DFT results

| formula | space group | system | theory | remark | result | lab value |
|---|---|---|---|---|---|---|
| TiTa2Nb2N5 | C2/m | (100) facet, 3.5-Å-thick slab | GGA-PBEsol | - | DOS near E_F (about ±0.2 eV) 0.381 states/eV per atom | - |
| MnP2GeSe6 | - | neutral Se-on-P antisite in a sheet, 30-atom cell | GGA-PBEsol | - | M_tot per cell 14 μB; largest single-site spin moment (m_max) 3.811 μB | - |
| Hf2ZrTa3N6 | P3m1 | - | LAK | - | DOS near E_F (about ±0.4 eV) 0.284 states/eV per atom | - |
| CuGa2SiN4 | P-6m2 | (11-20) surface, 4.8 Å film | GGA-PBEsol | - | electron work function 5.26 eV | - |
| In3AlP4 | P3m1 | (11-20) facet, 10.2-Å-thick slab | HSE06@PBE | - | calculated smallest direct gap 2.252 eV | In3AlP4 (alloy, P63mc): band gap 2.05 eV (nanostructure, 300 K, cathodoluminescence) |
| In5P3As2 | Imm2 | - | PET-OMat-S (machine-learned potential) | - | bulk modulus 53 GPa | - |
| Li2IrReO6 | R-3 | neutral Re vacancy, 40-atom cell | revTPSS | doubtful: the moment doesn't fit the electron count, so bands are partly filled on this k-mesh | M_tot per cell 1.459 μB; largest single-site spin moment (m_max) 0.189 μB | - |
| Al3B2P5 | Imm2 | (100) surface, 5.4 Å film | GGA-PBEsol | doubtful: it includes the strain energy of another functional's geometry | surface energy per unit area 1.11 J/m2 | - |